HfTi3O8 (P-4m2) | HSE06+D3(BJ)-ATM | calculated bandgap energy 3.91 eV
GaAl2N3 (No. 156), (11-20) plane strained biaxially by +2% | HSE06@PBE | calculated bandgap energy 3.92 eV; vs experiment: GaAl2N3 (alloy, P63mc): band gap = 4.87 eV (film, optical transmittance and reflectance)
HfSiC2 (No. 8), [001], [010] shear strain component = +1.2% | HSE06@PBE | calculated bandgap energy 1.49 eV
Rb2Pd3S4 (Fmmm), on the lattice of Rb2Pt3S4 | vdW-DF-cx | calculated bandgap energy 1.18 eV
TiW2NbO8 (No. 47), uniaxially strained by +3% along [010] | DFT (PBE) | calculated bandgap energy 0.00 eV
Cd2BiCl (No. 166) | DFT (PBEsol) | calculated bandgap energy 0.00 eV
Ti2GeO6 (No. 21) | HSEsol | calculated bandgap energy 5.40 eV
Cs2LiGaCl6 (P4/mmm) | hybrid DFT (HSE06) | calculated bandgap energy 1.89 eV
Ga2AlBAs4 (No. 25) | DFT-LDA | calculated bandgap energy 0.31 eV
Ga2AlSbAs2 (No. 8), (001) plane strained biaxially by -1% | AM05 | calculated bandgap energy 0.58 eV
corderoite (Hg3S2Cl2) (No. 199), external pressure of 2 GPa | HSE06@PBE | calculated bandgap energy 3.05 eV; vs experiment: Hg3S2Cl2 (I213) at ambient pressure: optical gap = 3.2 eV
8H-SiC (P63mc), +3% biaxial strain in the (0001) plane, other dimensions held | GFN1-xTB (tight binding) | calculated bandgap energy 2.12 eV; vs experiment: unstrained SiC (8H, P63mc): band gap = 2.86 eV (indirect, exciton gap)
LaYAl2O6 (No. 155), (0001) plane strained biaxially by +1.2% | PBE0@PBE | calculated bandgap energy 7.42 eV
Bi2Sb2S3Se3 (No. 160) | revPBE | calculated bandgap energy 0.35 eV
K2AuYCl6 (No. 225), in the K2AuSbCl6 lattice | DFT (PBE) | calculated bandgap energy 2.32 eV
Y2Sc4InN7 (No. 8), uniaxially strained by -0.75% along [100] | DFT-LDA | calculated bandgap energy 0.39 eV
Ca6GaN5 (P63/mcm) | PBEsol+D3 | calculated bandgap energy 0.95 eV
Li2MnCoAs2 (No. 115) | DFT (PBEsol) (remark: doubtful) | calculated bandgap energy 0.00 eV
HfTi3N4 (No. 12), (001) plane strained biaxially by +4.5% | DFT (PBEsol) | calculated bandgap energy 0.00 eV
HfZr3C4 (No. 221), uniaxially strained by -2% along [111] | DFT (r2SCAN) | calculated bandgap energy 0.00 eV
HfVMn (No. 74), uniaxially strained by -1% along [001] | LAK | calculated bandgap energy 0.00 eV
MoWS2Se2 (No. 187), (0001) plane strained biaxially by +1.5% | PBE0@PBE | calculated bandgap energy 1.74 eV; vs experiment: MoWS2Se2 (alloy, P63/mmc): optical gap = 1.74 eV (nanostructure, UV-Vis absorbance)
Ga5AlN5P (No. 156), external pressure of 8 GPa | DFT-LDA | calculated bandgap energy 0.00 eV
AgAu2N (No. 123), (001) plane strained biaxially by -0.5% | DFT (PBEsol) | calculated bandgap energy 0.00 eV